DFT results

compound, symmetry, case, method, remark, result, measured
GaAl5As2P4, Pm, -, LDA, -, directional harmonic mean hole mass ⟨1/mh*⟩⁻¹ 0.272 m₀, -
Zr2Ag, I4/mmm, "(001) surface, 17.9 Å film", r2SCAN, -, density of states within about 0.2 eV of the Fermi energy 0.934 states/eV per atom, -
TiGeSi(001) slab, P2/c, slab thickness = 8.6 Å, PBEsol, -, electron work function 3.95 eV, -
ScNb3Re2, Cm, "Zr substituting for Sc, 1 in 6", PBE, -, ΔE_sub -0.17 eV, -
ordered In0.2Ga0.8N, C2/m, -, PBEsol, -, calculated band gap Eg 0.43 eV, "In0.2Ga0.8N (alloy, P63mc): band gap = 2.66 eV (film, 45 nm, band-edge photoluminescence peak)"
perovskite YTiO3, Pnma, "(100) surface, 5.7 Å film", PBE, -, total magnetic moment per atom 0.20 Bohr magnetons per atom, -
L11 NiCu(10-10) slab, -, slab thickness = 3.6 Å, PET-OMat-S (machine-learned potential), -, surface energy per unit area 2.05 J m-2, -
hexagonal diamond silicon, P63/mmc, -, PBE, -, cell parameter a 3.851 angstrom; cell length c 6.363 angstrom; ρ_calc 2.283 g/cc; average nearest-neighbor distance 2.363 angstrom; minimum pair distance r_min (H atoms omitted) 2.363 angstrom, "a = 3.8, c = 6.28 Å (Si(IV), hexagonal hP4, 293 K, metastable phase); Si (diamond cubic, Fd-3m): density = 2329 kg/m³ (298 K)"
tetragonal platinum monosulfide(101) slab, -, slab thickness = 18.1 Å, rev-vdW-DF2, -, E_vac − E_VBM 5.64 eV, -
Cd2HgS2Te, P3m1, -, PW91, -, calculated band gap Eg 0.00 eV, -
zinc-blende SiGe, F-43m, "(110) surface, 9.8 Å film, hydrogen-capped", r2SCAN, -, E_vac − E_VBM 4.64 eV, -
AlNbAs2Br2, Pm, "freestanding sheet, 2-layer", PBE+D3(BJ), -, calculated minimum direct band gap 0.491 eV, -
permingeatite (Cu3SbSe4), -, "(100) facet, slab thickness = 5.6 Å", PBEsol, -, electron work function 5.16 eV, -
Ti3Mo3Al2C4, P3m1, "substitutional tungsten impurity at the molybdenum site (W(Mo)) (site 3 of 3), substituted fraction x = 1/12", SevenNet-0 (machine-learned potential), -, ΔE_sub 0.07 eV, -
GeSc2SeTe3(100) slab, Imm2, slab thickness = 5.8 Å, r2SCAN, -, E_vac − E_CBM 4.02 eV, -
Si5C(100) slab, I-4m2, "hydrogen-terminated film, 7.1 Å thick", r2SCAN, -, E_vac − E_CBM 3.89 eV, -
Sc2InN3(10-10) slab, P-3m1, slab thickness = 8.4 Å, PBE, doubtful: it includes the strain energy of another functional's geometry, surface energy per unit area 2.71 J m-2, -
CaGa2, P63/mmc, "neutral C interstitial, 24-atom cell, Ga-rich", PBE+D3(BJ), doubtful: it includes the strain energy of another functional's geometry, formation energy 2.37 eV, -
potassium fluorogermanate, P-3, "neutral fluorine vacancy defect (v(F)), cell size N_atoms = 27", r2SCAN, -, average outward movement of the atoms coordinating the defect site -0.086 angstrom; maximum atomic displacement in the host lattice 0.169 angstrom, -
HfZrSSe2Te, -, sheet, r2SCAN, -, mixing energy relative to isostructural Hf2SSe2Te and Zr2SSe2Te sheets -0.350 meV/atom, -
scotlandite (lead(II) sulfite), -, "(010) facet, slab thickness = 8.0 Å", PBEsol, -, E_vac − E_VBM 5.99 eV, -
BiSbTe3, C2/m, "freestanding sheet, 2-layer", PBE+D3(BJ), -, E_vac − E_VBM 4.80 eV, -
ordered Rb0.5K0.5MgF3, P4/mmm, "neutral fluorine vacancy defect (v(F)) (site 1 of 3), cell size N_atoms = 30", PBEsol, -, net magnetic moment of the simulation cell (spin only) 1 Bohr magnetons; maximum site-projected spin moment 0.041 Bohr magnetons, -
In4Se3S, Cm, "sheet, 2 layers", PBE+D3(BJ), -, calculated minimum direct band gap 1.171 eV, -